First-principles data

compound & symmetry & case & theory & remark & result & expt. \\
\hline
Ca2SrAs2 & P-3m1 & - & DD-RSH-CAM & - & calculated direct band gap 2.481 eV & - \\
AlV2C MAX phase & - & - & optB88-vdW & - & cell volume per atom 12.0 A^3/atom & - \\
WS2 & P63mc & in the SnS2 lattice & rVV10 & without LO-TO splitting & ω_max(Γ) 305 cm^-1 & WS2 (P63/mmc): highest zone-centre phonon = 438 cm⁻¹ (at 300 K, by infrared reflectance, on a pressed pellet) \\
Sc3Sb2Se & P-3m1 & - & HSE06 & doubtful: the k-mesh, or the interpolation on it, may be too coarse & density of states within about 0.2 eV of the Fermi energy 0.294 states/eV per atom & - \\